Computed values

Q: What does DFT-PBE give for the (11-20) surface of PdAu (R-3m) (8.5 Å film)?
A: The calculated band gap is 0.0 eV.

Q: What does DFT-PBE give for CoPt2NiSi2(11-20) (R3m, rhombohedral) (t_film = 5.8 Å)?
A: The calculated band gap is 0.0 eV.

Q: What does PBE0@PBE give for wurtzite cadmium sulfide(11-20) (P63mc, hexagonal) (t_film = 6.3 Å)?
A: The calculated band gap is 3.6 eV.
Measurements on bulk CdS (wurtzite, P63mc) find a band gap of 2.42 eV (at Γ).

Task: estimate the LAK result for yttrium orthoaluminate (R-3c, rhombohedral).
Answer: calculated band gap 5.7 eV

Task: estimate the DFT-PBEsol result for FeCoPd(100) (I4mm, tetragonal) (t_film = 5.8 Å).
Answer: calculated band gap 0.0 eV

Q: What does DFT-HSE06 give for cubic mercury telluride(110) (F-43m, cubic) (t_film = 7.1 Å)?
A: The calculated band gap is 1.3 eV.
When bulk HgTe (F-43m) is measured, the band gap is 0.0 eV (300 K).

Q: What does r2SCAN+rVV10 give for the (11-20) surface of WSiC2 (P3m1) (6.2 Å film)?
A: The calculated band gap is 0.0 eV.

Task: estimate the PBEsol0 result for Sc2AlGaO6 (R3, rhombohedral).
Answer: calculated band gap 6.9 eV

Q: What does HSE03 give for 3R-MoSSe?
A: The calculated band gap is 1.0 eV.
When MoSSe (Janus 1H monolayer, P3m1) is measured, the optical gap is 1.75 eV (monolayer, 77 K, photoluminescence).

Q: What does SCAN give for ordered AlAs0.5Sb0.5(11-20) (R3m, rhombohedral) (t_film = 6.3 Å)?
A: The calculated band gap is 0.2 eV.

Task: estimate the DFT-r2SCAN result for NaLiH2 (P4/mmm).
Answer: calculated band gap 4.3 eV

Task: estimate the DFT-HSE06 result for an atomically thin sheet of MgGeTi2O6.
Answer: calculated band gap 3.7 eV

Q: What does DFT-HSE06 give for Sc2GaN3(100) (Cmc21, orthorhombic) (t_film = 10.7 Å)?
A: The calculated band gap is 1.9 eV.

Task: estimate the HSE06@PBE result for hexagonal LaH3O3.
Answer: calculated band gap 5.6 eV

Q: What does DFT-PBEsol give for Sr2ZrPbO6 (P4/mbm)?
A: The calculated band gap is 1.1 eV.

Task: estimate the HSE06@PBE result for cadmium stannate(010) (Pbam, orthorhombic) (t_film = 14.9 Å).
Answer: calculated band gap 1.9 eV